DFT results

| crystal | symmetry | method | remark | result | expt. |
|---|---|---|---|---|---|
| AsClHg3S4 | P63mc, hexagonal | rVV10 | - | formation energy per atom -0.3 eV atom⁻¹ | - |
| orthorhombic potassium thioantimonate | - | revPBE | - | cell volume per atom 33 Å³ per atom | volume 29.12 Å³/atom (diffraction) |
| Heusler Ni2TiGa | Fm-3m | vdW-DF3-opt2 | - | cell volume per atom 13 Å³ per atom | volume 12.71 Å³/atom (diffraction) |
| triclinic silver dimolybdate | - | revPBE | it relaxed far from the starting structure | formation energy per atom -1.4 eV atom⁻¹ | - |